Calculated properties

Q: What does r²SCAN give for Al4Au2Os2Co (I4mm)?
A: The atomic volume is 14.0 A^3/atom.

Task: estimate the r²SCAN result for 4H-SrMnO3 (P63/mmc).
Answer: atomic volume 11.6 A^3/atom
Measurements on it find a volume of 11.64 Å³/atom (diffraction).

Task: estimate the r²SCAN result for NiHf (Pnma).
Answer: atomic volume 16.0 A^3/atom

Q: What does r²SCAN give for NbTi2BC2O (P-3m1)?
A: The atomic volume is 10.4 A^3/atom.